Simulation summary

At the rev-vdW-DF2 level, GeSnSe2 [P4mm] shows a volume of 26 Å³/atom.
At the PBEsol level, Nb₃CN₂ [P6̄m2] shows a N(E) within ~0.2 eV of EF of 0.415 states/eV per atom.
According to PBEsol, fcc cobalt metal has a N(E) within ~0.2 eV of EF of 1.099 states/eV per atom, an average Fermi velocity of 3.852 10⁵ m/s, a spin polarization P close to the Fermi level of -71.90 % and a maximum atom-resolved spin moment of 1.654 Bohr magnetons. In the lab, Co (cubic close-packed (fcc), nanocrystalline, Fm-3m) shows an ordered moment of 1.8 μB (film, 21.6 nm, for Co, 300 K, SQUID magnetometry).
At the PBE level, perovskite YVO₃ [Pnma] (starting from the P21/c structure) (remark: doubtful: it includes the strain energy of another functional's geometry) shows a ΔHf of -3.0 eV/atom.
According to PBEsol, Al₄Zr₂C₅ (aluminum zirconium carbide) [R3̄m] has a N(E) within ~0.4 eV of EF of 0.175 states/eV per atom.
At the r2SCAN level, K₂Mn₄Zn₂O₇ (potassium manganese zinc oxide) [P4₂/mnm] shows a magnetization M of 0.0 Bohr magnetons per atom.
According to SevenNet-0+D3(BJ) (machine-learned potential), ZrPtSe₄ (zirconium platinum selenide) [P2/m] has a min. optical phonon freq. at Γ (imag. as negative) of -28.07 1/cm.
According to PET-MAD-S 1.6 (machine-learned potential), δ′-Ti2N [I41/amd] (+1% biaxial strain in the (100) plane) has an E_strained − E_unstrained of 2.781 meV atom⁻¹ and a direction-averaged in-plane stress σip (positive for tension) of 3.542 GPa.
At the r2SCAN level, Ge₂Si [Imma] shows a hole effective mass mh* harmonically averaged over directions of 0.127 m0.
According to SevenNet-0 (machine-learned potential), HfZrGe₂Se₈ [C222] (remark: doubtful: it relaxed to a cell whose proportions differ from the given one's by over 8%) has a min. optical phonon freq. at Γ (imag. as negative) of -95.07 1/cm.
According to PBEsol, a 2D slab of iron dichloride has a N(E) within ~0.2 eV of EF of 0.710 states/eV per atom, a spin polarization P close to the Fermi level of -100 %, a mean 2D Young's modulus of 40.85 N/m and a maximum atom-resolved spin moment of 3.415 Bohr magnetons.
At the PBE0@PBE level, spinel Y₂CdS₄ shows a theoretical band gap of 2.8 eV.
According to PBEsol, LuPd₂Si₂ (lutetium palladium silicide) [I4/mmm] has a volume of 16 Å³/atom.
At the PBE level, TaW [Cmme] (remark: without LO-TO splitting) shows an ω_max(Γ) of 193 1/cm.
According to LDA, AgLiS (silver lithium sulfide) [Cmcm] (-2% equibiaxial strain in (010)) has a volume of 17 Å³/atom.
According to PBEsol, ZrSnGe₄Si₂O₁₆ [Cm] (uniaxial [001] strain of -2.4%) has a me* of 0.32 m0.